DFT-PBEsol gives In2CTe (R3m) a formation energy of 0.5 eV per atom.

vdW-DF-cx predicts that a 2D slab of monoclinic YCBr (C2/m, no. 12) (1L nanosheet) has a work function of 4.7 eV.

DFT (r2SCAN) predicts that a neutral beryllium vacancy defect (site 3 of 3) in trigonal Cd3Be3S5Se (P3m1, no. 156) (36 atoms/cell) has a mean outward shift of the defect site's first shell of neighbours of 0.309 Å and a largest shift of a host atom of 0.389 Å.

BLYP predicts that rhombohedral ordered Mg0.5Zn0.5O (R3m, no. 160) has a calculated band gap of 1.7 eV. In experiments on Mg0.5Zn0.5O (alloy), the band gap is 4.5 eV (film, metastable solid solution).

DFT-PBE gives L11 NiCu (R-3m, no. 166) a density of states within about 0.2 eV of the Fermi level of 0.847 states/eV per atom and a mean Fermi velocity of 3.524 10⁵ m/s.

DFT (r2SCAN) gives the monoclinic TiGeSi (001) surface (C2/c, no. 15) (slab thickness = 6.5 Å) a work function of 4.0 eV.

PW91 predicts that the monoclinic CoNiAl2 (100) surface (P21, no. 4) (slab thickness = 13.7 Å) (remark: doubtful: it includes the strain energy of another functional's geometry) has a surface energy of 1.7 J/m².

DFT (r2SCAN) gives the (100) surface plane of tetragonal ZrSiO4 (zirconium silicate) (I-4m2, no. 119) (slab thickness = 9.3 Å) an ionization energy of 5.6 eV.

PET-OMat-S+D3(BJ) (machine-learned potential) predicts that the zincblende gallium antimonide (110) surface (slab thickness = 6.6 Å) has a surface energy of 0.7 J/m².

DFT (LDA) gives a neutral arsenic interstitial in tetragonal ordered InSb0.5As0.5 (P-4m2, no. 115) (32 atoms/cell) (remark: doubtful: the moment doesn't fit the electron count, so bands are partly filled on this k-mesh) a net spin moment of the cell of 0.706 μB and a largest spin moment on one atom of 0.164 μB.

DFT (r2SCAN) predicts that iron replacing nickel in tetragonal NiAl (nickel monoaluminide) (P4/mmm, no. 123) (25% Fe doping, -1% biaxial strain in the (001) plane) has a density of states within about 0.4 eV of the Fermi level of 0.377 states/eV per atom, a spin polarisation near the Fermi level of 19.48 %, a net spin moment of the cell of 1.563 μB and a largest spin moment on one atom of 1.756 μB.

PBE0@PBE predicts that trigonal ordered GaTe0.5Se0.5 (P-3m1, no. 164) has a calculated smallest direct gap of 1.690 eV. Experiment gives GaTe0.5Se0.5 (alloy, monoclinic, C2/m) a band gap of 1.8 eV (nanostructure, photoluminescence).

DFT (r2SCAN) gives trigonal AuCuSnBi (P3m1, no. 156) a formation energy of 0.0 eV per atom.

PET-OMat-S (machine-learned potential) gives monoclinic Sc3B5AsP7 (Pm, no. 6) a bulk modulus of 57 GPa.

DFT (r2SCAN) gives the (110) surface plane of cubic CdO (cadmium oxide) (F-43m, no. 216) (slab thickness = 7.2 Å) an ionization energy of 5.8 eV.

DFT-PBEsol gives monoclinic In3GaAl2As2Sb4 (C2, no. 5) (remark: doubtful: the cell and its end members may not have kept one structure) an energy of mixing from In2AlAsSb2 and Ga2AlAsSb2 in the F222 structure of 3.186 meV/atom.

vdW-DF2 gives the tetragonal Cs2SnBr2I4 (101) surface (I4/mmm, no. 139) (slab thickness = 20.5 Å) an electron affinity of 5.3 eV.

MACE-MPA-0+D3(BJ) (machine-learned potential) predicts that a 2D slab of monoclinic Sb2SeTe2 (Pm, no. 6) (3 monolayers) has a cleavage energy of 0.5 J/m².

DFT-PBEsol predicts that a neutral thallium vacancy defect in tetragonal Cr2Tl (I4/mmm, no. 139) (27 atoms/cell) has a mean outward shift of the defect site's first shell of neighbours of -0.039 Å and a largest shift of a host atom of 0.193 Å.

AM05 gives trigonal Zr4Nb2CN5 (P3m1, no. 156) (dopants on mutually distant sites) a density of states within about 0.4 eV of the Fermi level of 0.320 states/eV per atom.

DFT-PBEsol predicts that the (010) surface of MgHf2O5 (Cmcm) (10.4 Å film) has an electron affinity of 3.6 eV.

SevenNet-l3i5 (machine-learned potential) predicts that CoNi2Si6 (I4/mmm) has a volume of 13 Å³ per atom.

DFT-PBEsol gives tungsten replacing niobium in A15 triniobium aluminide (1-in-24 replacement) a lattice constant a of 5.132 Å, a mean distance from the doped site to its 14 nearest neighbours of 2.955 Å and a change in volume per atom of -0.444 %.

RPBE gives trigonal ordered CoTa0.5Nb2.5S6 (P321, no. 150) (remark: doubtful: it includes the strain energy of another functional's geometry) a formation energy of -0.9 eV per atom.